Simulation summary

When Sn5CuO6 in Pm is calculated with r2SCAN+D3(BJ), the mass density is 6.126 g/cc, the average distance from each atom to its closest neighbor is 2.102 angstrom, the a-axis length is 5.973 angstrom, the b lattice parameter is 3.920 angstrom, the cell length c is 8.744 angstrom and the angle β between the conventional lattice vectors a and c is 94.35 deg.
We ran rev-vdW-DF2 on ScBN2 in Pmmn and found that its mass density is 3.627 g/cc, its average distance from each atom to its closest neighbor is 1.661 angstrom, its a-axis length is 2.833 angstrom, its b lattice parameter is 4.713 angstrom, its cell length c is 5.745 angstrom and its first-shell ⟨d⟩ at the Sc site is 2.056 angstrom.
When the calcium cobalt zirconium oxide CaCo2ZrO6 in R32 is calculated with DFT-PBEsol, the mass density is 5.963 g/cc, the average distance from each atom to its closest neighbor is 1.935 angstrom, the a-axis length is 5.272 angstrom, the cell length c is 11.98 angstrom and the average nearest-neighbor distance at the 3-coordinate Zr site is 2.056 angstrom.
We ran DFT-PBEsol on Sc2NAs in P3m1 and found that its mass density is 3.775 g/cc, its average distance from each atom to its closest neighbor is 2.224 angstrom, its a-axis length is 3.744 angstrom, its cell length c is 6.481 angstrom and its first-shell ⟨d⟩ at the Sc site is 2.187 angstrom.
When the cesium potassium calcium arsenide CsKCa2As2 in Pmmm is calculated with DFT-PBEsol, the mass density is 2.979 g/cc, the average distance from each atom to its closest neighbor is 3.131 angstrom, the a-axis length is 4.070 angstrom, the b lattice parameter is 6.513 angstrom, the cell length c is 8.453 angstrom and the first-shell ⟨d⟩ at the As site is 2.998 angstrom.
We ran DFT-PBEsol on Zn3BiPAs2 in P-6m2 and found that its mass density is 5.294 g/cc, its average distance from each atom to its closest neighbor is 2.448 angstrom, its a-axis length is 4.510 angstrom, its cell length c is 10.43 angstrom and its first-shell ⟨d⟩ at the Zn site is 2.547 angstrom.
When RhFe in Cmmm is calculated with DFT (LDA), the mass density is 10.59 g/cc, the average distance from each atom to its closest neighbor is 2.507 angstrom, the a-axis length is 2.713 angstrom, the b lattice parameter is 4.352 angstrom, the cell length c is 4.216 angstrom and the average nearest-neighbor distance at the 14-coordinate Rh site is 2.702 angstrom.
We ran DFT-PBE on the sodium lithium tantalum oxide NaLiTa2O4 in P-3m1 and found that its mass density is 9.052 g/cc, its average distance from each atom to its closest neighbor is 2.174 angstrom, its a-axis length is 2.941 angstrom, its cell length c is 11.16 angstrom and its average nearest-neighbor distance at the 6-coordinate Ta site is 2.159 angstrom.
As measured, HgSe (F-43m) has a density of 8.24 g/cm³ (zincblende). We ran DFT-PBEsol on zinc-blende HgSe in F-43m (remark: doubtful) and found that its mass density is 8.011 g/cc.
We ran DFT-PBEsol on the zirconium titanium nitride ZrTi2N3 in P-3m1 and found that its mass density is 6.257 g/cc, its average distance from each atom to its closest neighbor is 2.145 angstrom, its a-axis length is 3.060 angstrom, its cell length c is 7.496 angstrom and its average nearest-neighbor distance at the 6-coordinate Ti site is 2.127 angstrom.
When LiAuClI in Pmm2 is calculated with PBE+D3(BJ), the mass density is 5.785 g/cc, the average distance from each atom to its closest neighbor is 2.516 angstrom, the a-axis length is 4.326 angstrom, the b lattice parameter is 4.647 angstrom, the cell length c is 5.230 angstrom and the average nearest-neighbor distance at the 8-coordinate Li site is 3.211 angstrom.
When SbBN2 in Pmmn is calculated with rev-vdW-DF2, the mass density is 5.689 g/cc, the average distance from each atom to its closest neighbor is 1.637 angstrom, the a-axis length is 2.712 angstrom, the b lattice parameter is 4.784 angstrom, the cell length c is 7.226 angstrom and the average nearest-neighbor distance at the 3-coordinate Sb site is 2.308 angstrom.
When the Mg-Al compound MgAl7 in R-3m is calculated with DFT (LDA), the mass density is 2.697 g/cc, the average distance from each atom to its closest neighbor is 2.826 angstrom, the a-axis length is 2.846 angstrom, the cell length c is 56.15 angstrom and the average nearest-neighbor distance at the 12-coordinate Mg site is 2.906 angstrom.
When the titanium molybdenum nitride TiMoN in Fdd2 is calculated with DFT-PBEsol, the mass density is 7.400 g/cc and the average distance from each atom to its closest neighbor is 2.037 angstrom.
In experiments on TiCu (amorphous), the density is 6.25 g/cm³. We ran DFT-PBE on the Ti-Cu compound TiCu in P3m1 and found that its mass density is 6.280 g/cc, its average distance from each atom to its closest neighbor is 2.687 angstrom, its a-axis length is 2.776 angstrom, its cell length c is 13.24 angstrom and its average nearest-neighbor distance at the 12-coordinate Ti site is 2.773 angstrom.
We ran DFT-PBEsol on the magnesium cadmium selenide MgCdSe2 in R3m and found that its mass density is 4.502 g/cc, its average distance from each atom to its closest neighbor is 2.588 angstrom, its a-axis length is 4.259 angstrom, its cell length c is 20.76 angstrom and its average nearest-neighbor distance at the 4-coordinate Mg site is 2.578 angstrom.
When Sn3S2Se4 in P-3m1 (P-3m1 order with 17% unlike pairs) is calculated with PBE+D3(BJ), the mass density is 5.563 g/cc, the average distance from each atom to its closest neighbor is 2.678 angstrom, the a-axis length is 3.778 angstrom and the cell length c is 17.78 angstrom.
We ran DFT-PBE on ZrSi6C4Ge3 in R3m and found that its mass density is 4.199 g/cc, its average distance from each atom to its closest neighbor is 2.088 angstrom, its a-axis length is 3.076 angstrom, its cell length c is 76.09 angstrom and its average nearest-neighbor distance at the 10-coordinate Zr site is 2.978 angstrom.
We ran DFT-PBEsol on RbCSeF3 in P21/c and found that its mass density is 2.962 g/cc, its average distance from each atom to its closest neighbor is 1.728 angstrom, its a-axis length is 5.850 angstrom, its cell length c is 9.690 angstrom, its angle β between the conventional lattice vectors a and c is 104.2 deg and its first-shell ⟨d⟩ at the Se site is 1.909 angstrom.
In the lab, PdCu3 (Pm-3m) shows a = 3.7 Å (L1_2 (AuCu3 type), composition approximate). We ran DFT-PBEsol on L12 PdCu3 in Pm-3m and found that its mass density is 10.11 g/cc, its average distance from each atom to its closest neighbor is 2.584 angstrom, its a-axis length is 3.654 angstrom and its average nearest-neighbor distance at the 12-coordinate Cu site is 2.584 angstrom.
We ran DFT (r2SCAN) on the ruthenium cobalt platinum silicide RuCo2PtSi8 in Pmmm and found that its mass density is 6.391 g/cc, its average distance from each atom to its closest neighbor is 2.324 angstrom, its a-axis length is 3.781 angstrom, its b lattice parameter is 5.803 angstrom, its cell length c is 7.563 angstrom and its average nearest-neighbor distance at the 8-coordinate Pt site is 2.496 angstrom.
We ran DFT-PBEsol on Ga2AlN2As in P3m1 and found that its mass density is 5.138 g/cc, its average distance from each atom to its closest neighbor is 2.006 angstrom, its a-axis length is 3.402 angstrom, its cell length c is 8.686 angstrom and its average nearest-neighbor distance at the 4-coordinate N site is 2.013 angstrom.
As measured, TaIr3 (Pm-3m) has a density of 20.6 g/cm³ (approximate) and a = 3.889 Å (diffraction). When Cu3Au-type TaIr3 is calculated with DFT-PBEsol, the mass density is 21.45 g/cc, the average distance from each atom to its closest neighbor is 2.747 angstrom, the a-axis length is 3.885 angstrom and the average nearest-neighbor distance at the 12-coordinate Ir site is 2.747 angstrom.
Measurements on PbTe (Fm-3m) find a density of 8.164 g/cm³ (altaite, 293 K) and a = 6.46 Å (single crystal, 300 K). We ran DFT-PBEsol on rock-salt lead(II) telluride and found that its mass density is 8.342 g/cc, its average distance from each atom to its closest neighbor is 3.218 angstrom, its a-axis length is 6.436 angstrom and its average nearest-neighbor distance at the 6-coordinate Pb site is 3.218 angstrom.